{"formula": "Zr₂Ta₂SiGe", "sg": "Imma", "xc": "r²SCAN", "volume per atom [Å3/atom]": 18.4}
{"formula": "NbW5", "sg": "P-1", "xc": "GGA-PBEsol", "volume per atom [Å3/atom]": 15.9}
{"formula": "CsScS₂", "sg": "P6₃/mmc", "case": "-1.5% [11̄00] uniaxial strain", "xc": "MACE-MPA-0+D3(BJ) (machine-learned potential)", "volume per atom [Å3/atom]": 25.0}
{"formula": "ZnMoO₄", "sg": "P2/c", "case": "+1.5% [001] uniaxial strain", "experiment": "unstrained ZnMoO4 (P-1): volume 14.27 Å³/atom (diffraction)", "xc": "r2SCAN+D3(BJ)-ATM", "volume per atom [Å3/atom]": 10.9}
{"formula": "Cd2HgSTe2", "sg": "I-4m2", "xc": "GGA-PBEsol", "volume per atom [Å3/atom]": 30.9}
{"formula": "PbLa₂TiO₆", "sg": "R3̄", "xc": "r2SCAN+rVV10", "volume per atom [Å3/atom]": 14.7}
{"formula": "Ti2TaNb3", "sg": "Cmmm", "xc": "PET-OMAD-S (machine-learned potential)", "volume per atom [Å3/atom]": 17.1}
{"formula": "Ti₃WAl₄", "sg": "C2/m", "xc": "EAM (force field)", "volume per atom [Å3/atom]": 17.4}
{"formula": "SrCaLa₂Pt₈", "sg": "C2/m", "xc": "SevenNet-0 (machine-learned potential)", "remark": "doubtful: it relaxed to a cell whose proportions differ from the given one's by over 8%", "volume per atom [Å3/atom]": 22.9}
{"formula": "TiIr₂Cu", "sg": "I4/mmm", "xc": "GGA-PBEsol", "volume per atom [Å3/atom]": 13.6}
{"formula": "SrCd₂F₆", "sg": "P3̄1m", "xc": "HSE", "volume per atom [Å3/atom]": 16.8}
{"formula": "Sr₄Mg₄Si₃Ge", "sg": "Pm", "xc": "HSE", "volume per atom [Å3/atom]": 25.4}
{"formula": "YNi₂Si₂", "sg": "I4/mmm", "case": "biaxial ε∥ = +1%, (110) plane", "experiment": "unstrained YNi2Si2 (I4/mmm): volume 14.97 Å³/atom (diffraction)", "xc": "OFR2", "volume per atom [Å3/atom]": 14.8}
{"formula": "C15 TiCo₂", "sg": "Fd3̄m", "experiment": "volume 12.55 Å³/atom (diffraction)", "xc": "HSE", "volume per atom [Å3/atom]": 11.7}
{"formula": "Na₃TeO₃F₃", "sg": "R3", "xc": "r²SCAN", "volume per atom [Å3/atom]": 13.3}
{"formula": "Pd₃Au", "sg": "I4/mmm", "case": "biaxial ε∥ = -1.5%, (100) plane", "xc": "GGA-PBEsol", "volume per atom [Å3/atom]": 15.0}